Calculated properties

At the B3LYP level, BN (space group F4̄3m) shows a formation enthalpy of -1.22 eV atom⁻¹. As measured, BN (F-43m) has a formation enthalpy of -266.1 kJ/mol, or -1.379 eV/atom (cubic (c-BN), 298 K).
According to r2SCAN, corrected for spin-orbit coupling, rhombohedral FeBiO₃ (space group R3c) has a formation enthalpy of -1.38 eV atom⁻¹.
According to vdW-DF3-opt2, cubic V₂FeO₄ has a formation enthalpy of -2.09 eV atom⁻¹.
According to DFT (PBE), hexagonal GaInO₃ (space group P6₃/mmc) has a formation enthalpy of -1.69 eV atom⁻¹.
At the BLYP level, alpha-Bi2O2(SeO3) (space group Aem2) shows a formation enthalpy of -1.11 eV atom⁻¹. In the lab, it shows a formation enthalpy of -884.5 kJ/mol (298.15 K, determinations scatter widely, none recommended, decomposition vapour pressure).
According to vdW-DF-cx, LiOH (space group P4/nmm) has a formation enthalpy of -1.56 eV atom⁻¹. When it is measured, the formation enthalpy is -487.6 kJ/mol (SnO type, 298 K).
According to HSE06 hybrid DFT, Nb₃KO₈ (space group Cmcm) has a formation enthalpy of -2.72 eV atom⁻¹.
At the PET-OMATPES (a learned potential that was trained on r2SCAN), at its own relaxed structure and not DFT's level, B2 AgY shows a formation enthalpy of -0.34 eV atom⁻¹. As measured, it has a formation enthalpy of -53.6 kJ/mol, or -0.278 eV/atom.